DFT results

crystal	space group	system	measured	functional	volume [Å³/atom]
CSi7	P3m1	-	-	DFT-PBEsol	17.4
4H-BaRuO3	P63/mmc	+3% biaxial strain in the (0001) plane	unstrained BaRuO3 (R-3m): volume 13.78 Å³/atom (diffraction)	PET-OMAD-S (machine-learned potential)	13.8